crystal & space group & functional & remark & theoretical band gap E_g [eV] & experiment \\
\hline
La₂OsB₁₀ & Pbam & DFT (r2SCAN) & - & 0.00 & - \\
H₂S & Pbcm & r2SCAN+D4 & - & 4.91 & - \\
anti-Ruddlesden-Popper Ca₄Sb₂O & I4/mmm & hybrid DFT (HSE06) & - & 1.54 & - \\
InAlSb2 & P-4m2 & hybrid DFT (HSE06) & - & 1.27 & - \\
SiH & P3̄m1 & r2SCAN+rVV10 & - & 2.22 & - \\
Al₂TeSe₂ & Cc & hybrid DFT (HSE06) & - & 1.88 & - \\
RhSnTe & P2₁/c & hybrid DFT (HSE06) & - & 0.51 & - \\
kolbeckite (ScPO₄·2H₂O) & - & hybrid DFT (HSE06) & - & 7.16 & - \\
LiCaAsO₄ & Cmcm & hybrid DFT (HSE06) & - & 5.60 & - \\
zinc-blende CuI & - & r2SCANh & - & 2.45 & band gap = 3.0 eV \\
antifluorite K₂O & Fm3̄m & DFT (r2SCAN) & - & 2.25 & - \\
orthorhombic BaF₂ & - & hybrid DFT (HSE06) & - & 9.12 & BaF2 (Fm-3m): band gap = 10.5 eV \\
BeGeN₂ & Pna2₁ & hybrid DFT (HSE06) & - & 5.00 & BeGeN2 (Pmc21): band gap = 4.9 eV (powder, diffuse reflectance) \\
ZnVP₂S₆ & C2 & hybrid DFT (HSE06) & - & 2.98 & - \\
NaLi₂AsO₄ & Pmn2₁ & hybrid DFT (HSE06) & - & 6.16 & - \\
O1-NiO₂ & P3̄m1 & r2SCAN+U+rVV10 & - & 1.49 & - \\
Ag₂MoTe₄O₁₂ & C2/c & hybrid DFT (HSE06) & - & 3.36 & - \\
AlSnO3 & P-31m & hybrid DFT (HSE06) & - & 3.47 & - \\
CdGa4As4S & R3m & hybrid DFT (HSE06) & - & 1.24 & - \\
NdRh₃B₂ & P6/mmm & DFT (r2SCAN) & 4f levels left out & 0.00 & - \\
InGaSeS₂ & R3m & hybrid DFT (HSE06) & - & 0.95 & - \\
half-Heusler LaPdBi & - & r2SCANh & - & 0.65 & band gap = 0.05 eV (polycrystal, thermal activation of resistivity above room temperature) \\
Ba₈Y₄CuMo₃O₂₄ & I4/m & hybrid DFT (HSE06) & - & 1.85 & - \\
Sr₂YOsO₆ & P4/mnc & DFT (r2SCAN) & - & 0.90 & - \\
Cs₃AsS₄ & I4̄3m & r2SCAN+rVV10 & - & 2.63 & - \\
Cd2Ga2Se5 & P21 & GW (G0W0@HSE06) & - & 2.70 & - \\
chalcopyrite LiGaTe₂ & - & GW (G0W0@HSE06) & - & 3.11 & band gap = 2.41 eV \\
ordered Ga₀.₅Al₀.₅Sb & I4̄2d & GW (G0W0@HSE06) & - & 1.65 & - \\
Ba2Ir5B4 & Fmmm & DFT (r2SCAN) & - & 0.00 & - \\
V₂Al & Fmmm & DFT (r2SCAN) & - & 0.00 & - \\
triclinic NdBO₃ & - & DFT (r2SCAN) & 4f levels left out & 5.64 & - \\
Al₂(SeO₄)₃ & R3̄ & evGW0 & - & 7.73 & - \\